| Crystal | Space group | Method | Atomic volume [Å3/atom] | measured |
|---|---|---|---|---|
| tetragonal TaPO₅ | P4/nmm, no. 129 | GGA-PBEsol | 11.9 | TaPO5 (P21/c): volume = 14.08 Å³/atom (diffraction) |